First-principles data

formula & space group & system & experiment & theory & remark & result \\
\hline
Hf-Ti-Ga compound Hf3Ti2Ga3 & P63/mcm & neutral antisite Hf on the Ti sublattice, supercell of 32 atoms & - & DFT-PBEsol & - & density of states within about 0.4 eV of the Fermi energy 0.847 states/eV per atom; spin polarization P close to the Fermi level -4.42 % \\
ordered HfTa0.5Nb0.5C2(010) & C2/m & t_film = 8.1 Å & - & DFT-PBE & - & density of states within about 0.2 eV of the Fermi energy 0.281 states/eV per atom \\
AlIn2Ga3As6 (aluminum indium gallium arsenide) & Cm & - & - & MACE-MPA-0 (machine-learned potential) & - & atomic volume 26 Å³ per atom \\
ordered MoTaS3.5Se0.5 & P3m1 & S-site Cl (site 7 of 7), 1 in every 21 substituted & - & optB88-vdW & doubtful & density of states within about 0.4 eV of the Fermi energy 0.305 states/eV per atom \\
ZnI2O6 & P3 & sheet, layer count 1 & - & PBE+D3 & doubtful & conduction band minimum below the vacuum level 1.8 eV \\
LuGa3 & Pm-3m & (111) surface, 7.2 Å film & - & DFT (LDA) & doubtful: it includes the strain energy of another functional's geometry & specific surface energy 1.3 J m⁻² \\
ordered GeTe0.5S0.5Se & - & sheet & - & DFT-PBEsol & - & density of states within about 0.4 eV of the Fermi energy 0.341 states/eV per atom \\
Hf2TiC3 & P-3m1 & - & - & PET-OMat-S (machine-learned potential) & - & elastic modulus C44 169.9 GPa \\
InAs & P3m1 & Sn substituting for In, 1 in 18 & - & DFT-PBEsol & - & unit-cell parameter a 4.321 Å; c-axis lattice parameter 7.025 Å; average distance from the dopant site to its 4 nearest neighbors 2.664 Å; change in cell volume per atom 0.578 % \\
TiMoN2 (titanium molybdenum nitride) & P-3m1 & N-site C, 1 in every 18 substituted & - & DFT-PBEsol & - & ΔE_sub 2.1 eV \\
cubic STO & - & Sr-site La, 1 in every 8 substituted & - & DFT-PBE & doubtful: it includes the strain energy of another functional's geometry & ΔE_sub -0.9 eV \\
Rb-Bi compound Rb3Bi & P63/mmc & (0001) facet, t_film = 17.4 Å & - & DFT (LDA) & doubtful & E_vac − E_F 2.4 eV \\
Sr8Pt3Au5As8 (strontium platinum gold arsenide) & Amm2 & - & - & MACE-MPA-0 (machine-learned potential) & - & atomic volume 25 Å³ per atom \\
4H-germanium(0001) & - & H-passivated thin film, t = 20.0 Å & - & DFT-PBEsol & - & conduction band minimum below the vacuum level 4.1 eV \\
3C-silicon carbide & - & Si-site Sb, 1 in every 16 substituted & - & PBE+D3(BJ) & doubtful: it includes the strain energy of another functional's geometry & ΔE_sub 3.9 eV \\
TiSnS4 (titanium tin sulfide) & P2/m & - & - & PBE+D3(BJ) & - & density of states within about 0.4 eV of the Fermi energy 0.198 states/eV per atom \\
ZrMoS4 (zirconium molybdenum sulfide) & Pmmn & sheet, 2L & - & DFT (LDA) & - & density of states within about 0.2 eV of the Fermi energy 0.612 states/eV per atom \\
Sn3Ge5 & P-43m & - & - & DFT-PBEsol & - & atomic volume 27 Å³ per atom \\
ordered Ta0.5Nb0.5As0.5P0.5(010) & Imm2 & t_film = 5.1 Å & - & vdW-DF-cx & - & density of states within about 0.2 eV of the Fermi energy 0.973 states/eV per atom \\
ScGaN2 & P3m1 & (11-20) surface, 10.2 Å film & - & DFT (LDA) & doubtful: it includes the strain energy of another functional's geometry & specific surface energy 1.6 J m⁻² \\
ordered Mg0.5Zn0.5O(100) & Pmn21 & t_film = 9.8 Å & Mg0.5Zn0.5O (alloy, P63mc): band gap 4.5 eV (film) & DFT-PBEsol & - & calculated E_g (direct) 2.127 eV \\
shandite (Ni3Pb2S2) & - & Pb-site Cd (8-fold site), 1 in every 8 substituted & - & PET-MAD-S 1.6 (machine-learned potential) & - & ΔE_sub 0.0 eV \\
ordered Si0.5Sn0.5(0001) & P-6m2 & H-passivated thin film, t = 20.9 Å & - & WC & - & ionization potential 4.3 eV \\
MoCo2B4 (molybdenum cobalt boride) & Immm & (001) facet, t_film = 12.4 Å & - & DFT (r2SCAN) & - & density of states within about 0.2 eV of the Fermi energy 0.354 states/eV per atom \\
ordered Sc0.5In0.125Al0.25Ga0.125N & P2/m & - & - & PET-OMAD-S (machine-learned potential) & - & bulk modulus B 201 GPa \\
Fe-Co-Pt compound Fe2CoPt & Cmcm & (001) facet, t_film = 6.1 Å & - & DFT-PBEsol & - & calculated bandgap energy 0.0 eV \\
ordered Ga0.5Al0.5N & P3m1 & - & - & revTPSS & - & calculated largest energy gap near the Fermi level 2.661 eV; calculated energy of the lowest unoccupied state relative to the highest occupied state 2.661 eV \\
NbWS2Se2 & P3m1 & neutral antisite Se on the W sublattice, supercell of 24 atoms & - & optB88-vdW & - & density of states within about 0.4 eV of the Fermi energy 0.515 states/eV per atom \\
tungsten disulfide (WS2) & P63/mmc & - & WS2 (single layer, P63/mmc): hole mass 0.39 m_e (monolayer, film, 300 K, parabolic fit of ARPES bands) & LDA (VWN) & - & hole effective mass (harmonic mean over directions) 0.630 m_0 \\
Ga2NAs & P3m1 & neutral As interstitial, 36-atom cell, from the pure elements & - & DFT (LDA) & doubtful: it includes the strain energy of another functional's geometry & energy of formation 0.8 eV \\
TiSnGe4O12 & C2 & - & - & rigid-ion Morse (force field) & - & speed of sound (shear waves, polycrystal) 3.622 km/s; elastic-constant Debye temperature T_D 506.6 K \\
Sb2SeSTe & P2/m & Sb-site Pb (next to 2 S, 1 Se and 3 Te), 1 in every 16 substituted & - & r2SCAN+rVV10 & - & calculated largest energy gap near the Fermi level 0.624 eV; calculated energy of the lowest unoccupied state relative to the highest occupied state 0.000 eV \\